Computed values

CsSnI2Br (P4/mmm), +2.4% biaxial strain in the (001) plane
functional: r2SCAN meta-GGA
atomic volume: 47.6 A^3/atom

AgCuCl₂ (P3m1, #156), external pressure of 6 GPa
functional: DFT (PBE)
atomic volume: 19.9 A^3/atom

Ba₂LaTaO₆ (R-3, #148), (0001) biaxial strain, ε = +2%
functional: DFT (PBE)
atomic volume: 16.9 A^3/atom

Ta4GeC3 (P-43m)
functional: r²SCAN+rVV10
atomic volume: 16.1 A^3/atom

Pt8GeSi7 (Pm), +2.4% biaxial strain in the (001) plane
functional: DFT (PBE)
atomic volume: 16.0 A^3/atom

YScN₂ (P3m1, #156), uniaxial strain ∥ [0001]: +1%
functional: PET-MAD-S 1.6 (machine-learned potential)
atomic volume: 13.1 A^3/atom

ZrO2 (Pca21), +3% biaxial strain in the (100) plane
functional: r2SCAN meta-GGA
atomic volume: 11.8 A^3/atom
expt.: unstrained ZrO2 (Pca21): volume = 11.28 Å³/atom (diffraction)

LaYTaNbO₈ (P2, #3), (001) biaxial strain, ε = +0.75%
functional: DFT (PBE)
atomic volume: 13.4 A^3/atom

Ge₅Sn (Imm2, #44)
functional: DFT (PBE)
atomic volume: 25.8 A^3/atom

ordered AlSb₀.₂₅P₀.₇₅ (P-43m, #215)
functional: DFT (PBE)
atomic volume: 23.0 A^3/atom

MnPtTe₂ (P-3m1, #164)
functional: PET-OMat-S (machine-learned potential)
atomic volume: 22.2 A^3/atom

Sc₃Al₂InN₆ (C2/m, #12)
functional: MACE-MPA-0 (machine-learned potential)
atomic volume: 10.9 A^3/atom

ordered Hf₀.₂₅Zr₀.₇₅O₂ (I-42m, #121), uniaxial strain ∥ [110]: +2%
functional: DFT (PBEsol)
atomic volume: 11.1 A^3/atom

Sr₂HfSnO₆ (P4/mmm, #123)
functional: MACE-MPA-0 (machine-learned potential)
atomic volume: 14.0 A^3/atom

gray tin (Sn)
functional: PET-OMAD-S (machine-learned potential)
atomic volume: 34.8 A^3/atom
expt.: volume = 34.19 Å³/atom (diffraction)

ordered Sn₀.₀₆₂₅Ge₀.₅₆₂₅Si₀.₃₇₅ (P3m1, #156)
functional: GFN1-xTB (tight binding)
atomic volume: 23.8 A^3/atom

Cu2AuIn (F-43m), at 12 GPa
functional: PBEsol+D3(BJ)
atomic volume: 13.8 A^3/atom

SrMn₂As₂ (P-3m1, #164)
functional: DFT (PBEsol)
remark: not the ground state
atomic volume: 19.7 A^3/atom

Pb₃Se₂Te (P-3m1, #164), (0001) biaxial strain, ε = -1.5%
functional: GFN1-xTB (tight binding)
atomic volume: 27.1 A^3/atom

Ba₂Fe₄P₃Br₃ (Amm2, #38), uniaxial strain ∥ [100]: +1.5%
functional: DFT (PBEsol)
atomic volume: 22.2 A^3/atom

RbLaS₂ (R-3m, #166)
functional: DFT (PBE)
atomic volume: 31.1 A^3/atom
expt.: volume = 30.54 Å³/atom (293 K, diffraction)

CrNbN₂ (P-6m2, #187), AFM, alternating (10-10) planes
functional: DFT (PBEsol)
atomic volume: 9.4 A^3/atom

InAlPAs (Pmm2, #25), external pressure of 2 GPa
functional: DFT (PBE)
atomic volume: 24.1 A^3/atom

ordered CoGe₀.₅Si₀.₅ (P2₁, #4), (001) biaxial strain, ε = -0.5%
functional: DFT (PBEsol)
atomic volume: 11.2 A^3/atom

TiNb₂TaO₈ (Pm, #6), (010) biaxial strain, ε = +0.8%
functional: SevenNet-l3i5 (machine-learned potential)
atomic volume: 12.0 A^3/atom

ordered Mg₀.₇₅Zn₀.₂₅O (Pm-3m, #221)
functional: PET-OMAD-S+D3(BJ) (machine-learned potential)
atomic volume: 9.2 A^3/atom

MgIr₄O₈ (R3m, #160)
functional: DFT (PBEsol)
atomic volume: 12.2 A^3/atom

InAlGa₂As₂Bi₂ (Pm, #6)
functional: MACE-MPA-0 (machine-learned potential)
atomic volume: 29.9 A^3/atom

WP (P-6m2, #187)
functional: DFT (PBE)
atomic volume: 14.6 A^3/atom
expt.: WP (Pnma): volume = 14.39 Å³/atom (diffraction)

ordered ZnTe₀.₂₅Se₀.₇₅ (P-43m, #215)
functional: MACE-MPA-0 (machine-learned potential)
atomic volume: 25.3 A^3/atom

LaNiBN (P4/nmm, #129), (110) biaxial strain, ε = +1.6%
functional: DFT (PBEsol)
atomic volume: 12.9 A^3/atom
expt.: unstrained LaNiBN (P4/nmm): volume = 13.29 Å³/atom (diffraction)

quartz (SiO₂) (P3₂21, #154), external pressure of 20 GPa
functional: non-SCC DFTB (tight binding)
atomic volume: 9.3 A^3/atom
expt.: SiO2 (P3221) at ambient pressure: volume = 12.58 Å³/atom (298 K, diffraction)